DFT results

ordered In₀.₂₅Ga₀.₂₅Al₀.₅N (P3m1); DFT (PBEsol); cell volume per atom: 11.9 Å3/atom
InP$_{3}$O$_{9}$ (Cc), -1.5% equibiaxial strain in (001); DFT (r2SCAN); E$_{strain}$: 2.819 meV/atom; mean biaxial stress (tension positive): -1.924 GPa
MnS$_{2}$ (Pa-3); DFT (PBEsol); cell volume per atom: 13.4 Å3/atom
CuGaW$_{2}$O$_{8}$ (C2/c), -1% equibiaxial strain in (100); PBE0; calculated E$_{g}$^dir: 2.599 eV
TaNbCN (Cm), ε_[100] = -1.2%, uniaxial; optB88-vdW; cell volume per atom: 11.2 Å3/atom
Fe$_{4}$STe$_{3}$ (I4mm), at 3 gigapascals; PBE+D3(BJ); lattice parameter a: 4.983 angstrom; unit cell dimension c: 11.82 angstrom; ρ$_{calc}$: 7.224 g/cm³; average nearest-neighbor distance ⟨d$_{NN}$⟩: 2.357 angstrom; shortest Te nearest-neighbour distance: 2.538 angstrom; maximum distance from Te to its first-shell neighbors: 2.547 angstrom
Pb2ZrTiO6 (P4mm); MACE-MPA-0 (machine-learned potential); cell volume per atom: 14.3 Å3/atom
SrCaVO4 (I4mm); DFT (PBEsol); magnetic moment per atom: 0.12 μB/atom
wurtzite InSb; DFT (PBEsol); ρ$_{calc}$: 5.668 g/cm³; average nearest-neighbor distance ⟨d$_{NN}$⟩: 2.821 angstrom; lattice parameter a: 4.599 angstrom; unit cell dimension c: 7.567 angstrom; minimum nearest-neighbour distance for In: 2.821 angstrom; vs lab value: InSb (P63mc): a = 4.571, c = 7.522 Å (nanostructure, X-ray diffraction); InSb (cubic -43m, F-43m): density = 5770 kg/m³
CoGe2 (Cmmm); DFT-LDA; cell volume per atom: 13.9 Å3/atom
GaAl$_{3}$O$_{6}$ (R-3), +2% equibiaxial strain in (0001); DFT (PBEsol); lowest Γ-point phonon frequency excluding acoustic modes (imaginary reported as negative): 204.0 cm^-1; relative permittivity ε$_{r}$ (electronic contribution, averaged over directions): 3.435; long-wavelength index of refraction (isotropic average): 1.853; extraordinary minus ordinary refractive index: 0.003
MoGeO$_{4}$ (I-4m2), at 6 gigapascals; DFT (PBEsol) (remark: without LO-TO splitting); maximum zone-center phonon frequency (no LO-TO splitting): 746 cm^-1